TaLi$_{2}$SbO$_{6}$ (#146) by PET-OMat-S (machine-learned potential) (remark: without LO-TO splitting) => top zone-centre optical mode 831 cm⁻¹
HfSiC$_{2}$ (#156) by PET-OMat-S (machine-learned potential) (remark: without LO-TO splitting) => top zone-centre optical mode 827 cm⁻¹
GeIn$_{2}$STe$_{3}$ (#160) by LDA (remark: without LO-TO splitting) => top zone-centre optical mode 209 cm⁻¹
CaSi$_{2}$ (#213) by PET-OMat-S (machine-learned potential) (remark: without LO-TO splitting) => top zone-centre optical mode 439 cm⁻¹; vs measured: CaSi2 (layered Zintl phase, R-3m): highest zone-centre phonon 415 cm⁻¹ (powder, Raman spectroscopy)
ordered Cd$_{0.5}$Zn$_{0.5}$Se (#160) by PBEsol+D3 (remark: without LO-TO splitting) => top zone-centre optical mode 232 cm⁻¹
SiC (Pmma) by BLYP (remark: without LO-TO splitting) => top zone-centre optical mode 964 cm⁻¹; vs measured: SiC (3-layer polytype, F-43m): highest zone-centre phonon 795 cm⁻¹ (Raman)
HfSiN$_{2}$O (#4) by MACE-MPA-0 (machine-learned potential) (remark: without LO-TO splitting) => top zone-centre optical mode 809 cm⁻¹
diamond-cubic Ge by GFN1-xTB (tight binding) (remark: without LO-TO splitting) => top zone-centre optical mode 227 cm⁻¹; vs measured: highest zone-centre phonon 301 cm⁻¹ (Raman spectroscopy)
Cd5SSe2Te2 (Imm2) by PET-OMAD-S+D3(BJ) (machine-learned potential) (remark: without LO-TO splitting) => top zone-centre optical mode 264 cm⁻¹
Pb$_{2}$InCsF$_{6}$ (#146) by PBE (remark: doubtful; without LO-TO splitting) => top zone-centre optical mode 374 cm⁻¹
rutile-type ZrO$_{2}$ (#136), +2.4% isotropic strain within the (001) plane by PET-MAD-S 1.6 (machine-learned potential) (remark: without LO-TO splitting) => top zone-centre optical mode 737 cm⁻¹; vs measured: unstrained ZrO2 (monoclinic, P21/c): highest zone-centre phonon 753 cm⁻¹ (powder, Raman spectroscopy)
ZnSn3O4 (P4mm) by rev-vdW-DF2 (remark: without LO-TO splitting) => top zone-centre optical mode 540 cm⁻¹
PtS$_{2}$ (#164), -1% isotropic strain within the (0001) plane by PET-MAD-S 1.6+D3(BJ) (machine-learned potential) (remark: doubtful: it relaxed to a cell whose proportions differ from the given one's by over 8%; without LO-TO splitting) => top zone-centre optical mode 359 cm⁻¹; vs measured: PtS2 (P-3m1): highest zone-centre phonon 343 cm⁻¹ (film, Raman)
AlAgO$_{2}$ (#156), in the unit cell of AgGaO$_{2}$ by MACE-MPA-0 (machine-learned potential) (remark: without LO-TO splitting) => top zone-centre optical mode 844 cm⁻¹; vs measured: unstrained AlAgO2 (3-layer polytype, R-3m): highest zone-centre phonon 711 cm⁻¹ (powder, Raman)
VTa$_{3}$O$_{10}$ (#6), +1.5% isotropic strain within the (100) plane by PBEsol (remark: without LO-TO splitting) => top zone-centre optical mode 938 cm⁻¹
SnTi$_{2}$CaO$_{6}$ (#225) by MACE-MPA-0 (machine-learned potential) (remark: without LO-TO splitting) => top zone-centre optical mode 833 cm⁻¹
AgTiGe (#139) by PET-OMat-S (machine-learned potential) (remark: without LO-TO splitting) => top zone-centre optical mode 264 cm⁻¹
W$_{2}$Ta (#69), +1.5% (001) biaxial strain, out-of-plane dimension fixed by SevenNet-0 (machine-learned potential) (remark: without LO-TO splitting) => top zone-centre optical mode 159 cm⁻¹
moschelite (HgI) (#139) by r2SCAN+D3(BJ) (remark: without LO-TO splitting) => top zone-centre optical mode 185 cm⁻¹; vs measured: highest zone-centre phonon 194 cm⁻¹ (Raman and infrared spectroscopy)
BAs, sheet by LDA (remark: without LO-TO splitting) => top zone-centre optical mode 846 cm⁻¹
ordered Cd$_{0.5}$Zn$_{0.5}$Te (#156), +3% isotropic strain within the (0001) plane by bond-order (force field) (remark: without LO-TO splitting) => top zone-centre optical mode 218 cm⁻¹
InGaPAs (R3m) by LDA (remark: without LO-TO splitting) => top zone-centre optical mode 322 cm⁻¹
AlGa$_{2}$BN$_{4}$ (#6) by PET-OMat-S+D3(BJ) (machine-learned potential) (remark: without LO-TO splitting) => top zone-centre optical mode 932 cm⁻¹
TaNb3P4 (C2/m) by PET-OMat-S (machine-learned potential) (remark: without LO-TO splitting) => top zone-centre optical mode 408 cm⁻¹
SnHgNAs (#156) by PBE (remark: without LO-TO splitting) => top zone-centre optical mode 520 cm⁻¹
L10 GaTi (#123) by PBEsol (remark: without LO-TO splitting) => top zone-centre optical mode 273 cm⁻¹
OsSb2 (Pnnm) by r2SCAN (remark: without LO-TO splitting) => top zone-centre optical mode 234 cm⁻¹
WVC$_{2}$ (#187) by PBE (remark: without LO-TO splitting) => top zone-centre optical mode 739 cm⁻¹
rocksalt ScSe (#225) by r2SCAN+SOC (remark: without LO-TO splitting) => top zone-centre optical mode 238 cm⁻¹
ordered W$_{0.5}$Mo$_{0.5}$S$_{2}$ (#187), +2.4% (0001) biaxial strain, out-of-plane dimension fixed by PBE+D3(BJ) (remark: without LO-TO splitting) => top zone-centre optical mode 455 cm⁻¹
GeTe, sheet by MACE-MPA-0 (machine-learned potential) (remark: doubtful: it relaxed to a cell whose proportions differ from the given one's by over 8%; without LO-TO splitting) => top zone-centre optical mode 179 cm⁻¹
NiAs-type NiTe (P63/mmc), -3% uniaxial strain along [0001] by PBEsol (remark: without LO-TO splitting) => top zone-centre optical mode 251 cm⁻¹